Calculated properties

With evGW0 from r²SCAN, we obtain for Al2GaP3 (space group #9) a least direct gap by evGW0 of 3.02 eV.

With r²SCAN+U, we obtain for the (10-14) surface of FeIn(BO3)2 (space group R-3) an ionization potential of 7.07 eV.

With DFT-r2SCAN, we obtain for Al2BaC2 (space group #164) a formation energy of -0.08 eV per atom.

With r²SCAN+rVV10, we obtain for BiTlP2S6 (space group #4) a bulk modulus of 26 GPa.

Calculations on BeFe (space group #123) with DFT-r2SCAN yield a volume of 9.6 Å³ per atom.

Calculations on wolframite-type scandium tantalate (space group #13) with G0W0@r²SCAN yield a calculated excess of the least direct gap over the band gap by G0W0, before the exciton of 0.00 eV.

Calculations on a (011) slab of C16H12N2ClF (space group #2) with r²SCAN+rVV10 yield a surface energy of 0.13 J/m².

Calculations on TiFeLi2O4 (space group #8) with DFT-HSE06 yield a net magnetic moment of 0.00 μB per atom.

Calculations on manganese thiogallate (space group #82) with DFT-r2SCAN yield a volume of 21.9 Å³ per atom. In experiments on MnGa2S4 (C2/c), the volume is 20.77 Å³/atom (diffraction).

With DFT-r2SCAN, we obtain for CdNaKO2 (space group #15) a formation energy of -1.32 eV per atom.

Calculations on germanium ditelluride (space group #122) with rev-vdW-DF2 yield a net magnetic moment of 0.00 μB per atom.

With DFT-r2SCAN, we obtain for RhCoCa3O6 (space group #167) a density of 4.85 g/cm³, an energy above competing phases of 53 meV/atom and a cohesive energy of 5.31 eV/atom.